When GeLi₂MoN₄ in I4̄ (+2% biaxial strain in the (001) plane) is calculated with HSE06, the average volume per atom is 12.0 Å³/atom.
We ran MACE-MPA-0 (machine-learned potential) on AlMn₂Mo in Fm3̄m (-1.5% biaxial strain in the (001) plane) and found that its average volume per atom is 12.7 Å³/atom.
When AgInSb in P4/nmm is calculated with r2SCAN, the average volume per atom is 25.4 Å³/atom.
When CsKNaSb in P3̄m1 is calculated with HSE06, the average volume per atom is 42.2 Å³/atom.
We ran LDA on As₄Ga₂PSb₃ in Imm2 and found that its average volume per atom is 26.3 Å³/atom.
When Cd₂Hg₃S₈Zn₃ in P3m1 is calculated with optPBE-vdW, the average volume per atom is 24.4 Å³/atom.
We ran PBEsol on CuPd₂Sn₄ in R3̄m and found that its average volume per atom is 20.4 Å³/atom.
When LaSi3 in Pmmn is calculated with SOGGA, the average volume per atom is 18.7 Å³/atom.
When AlCu₆Mg in P6̄m2 is calculated with PET-OMAD-S (machine-learned potential), the average volume per atom is 12.4 Å³/atom.
When InNY₃ in Pm3̄m is calculated with PET-OMAD-S (machine-learned potential), the average volume per atom is 21.6 Å³/atom.
When BaNiZnAl2 in I4mm is calculated with PET-OMat-S (machine-learned potential), the average volume per atom is 21.2 Å³/atom.
We ran vdW-DF on Cd₃O₄Zn in I4/mmm and found that its average volume per atom is 13.4 Å³/atom.
We ran SCAN+rVV10 on VAu2 in I4/mmm (remark: not the ground state) and found that its average volume per atom is 16.1 Å³/atom. In the lab, VAu2 (Cmcm) shows a volume of 15.93 Å³/atom (diffraction).
When Cs₄Pt₂S₂SeTe in Cm (at 2 GPa) is calculated with PBEsol, the average volume per atom is 29.2 Å³/atom.
When Y2ErAuZn2 in P-3m1 is calculated with r2SCAN, the average volume per atom is 22.5 Å³/atom.
When AsIRa₂ in R3̄m (-1% uniaxial strain along [11-20]) is calculated with PBEsol, the average volume per atom is 43.8 Å³/atom.
We ran HSEsol on Ba₂FLaO₃ in P4/nmm and found that its average volume per atom is 20.1 Å³/atom.
When CdGeNa₂S₄ in I4̄ is calculated with LDA, the average volume per atom is 23.5 Å³/atom.
We ran PBEsol on AlCo₂Lu₂ in Immm and found that its average volume per atom is 16.8 Å³/atom.
We ran r2SCAN on C₃GeMoTi in P3m1 and found that its average volume per atom is 12.6 Å³/atom.
When ScGaAl3As5 in Imm2 is calculated with LDA, the average volume per atom is 23.2 Å³/atom.
We ran PET-OMat-S (machine-learned potential) on InN₄ScY₂ in Cmmm (+1.2% biaxial strain in the (001) plane) and found that its average volume per atom is 13.8 Å³/atom.
When As₄Ca₂Ga₂Sr in C2/m is calculated with PBEsol, the average volume per atom is 25.6 Å³/atom.
When MgCdZn2 in I4/mmm is calculated with PBEsol, the average volume per atom is 17.3 Å³/atom.
We ran r2SCAN on F₆MoSr in C2/m (+1.5% biaxial strain in the (100) plane) (remark: doubtful: it relaxed to a cell whose proportions differ from the given one's by over 8%) and found that its average volume per atom is 14.3 Å³/atom.
We ran HSE06 on A15 AuV₃ in Pm3̄n (-1.2% biaxial strain in the (001) plane) and found that its average volume per atom is 13.8 Å³/atom. In experiments on unstrained AuV3 (Pm-3m), the volume is 15.57 Å³/atom (diffraction).
When BiLuO₃ in R3c is calculated with MACE-MPA-0 (machine-learned potential), the average volume per atom is 15.4 Å³/atom.
We ran MACE-MPA-0 (machine-learned potential) on GeHfO₄ in I4₁/amd and found that its average volume per atom is 11.9 Å³/atom. Measurements on GeHfO4 (I41/a) find a volume of 10.34 Å³/atom (diffraction).
When ScCuS2 in R3m is calculated with PBEsol, the average volume per atom is 17.9 Å³/atom. As measured, ScCuS2 (P3m1) has a volume of 18.40 Å³/atom (diffraction).
We ran r2SCAN on Hg2SnGeSb4 in I-4 and found that its average volume per atom is 33.2 Å³/atom.
When BCCs in P6₃/mmc is calculated with WC, the average volume per atom is 14.6 Å³/atom.
We ran LDA on Rh5Zn in P4/mmm and found that its average volume per atom is 13.2 Å³/atom.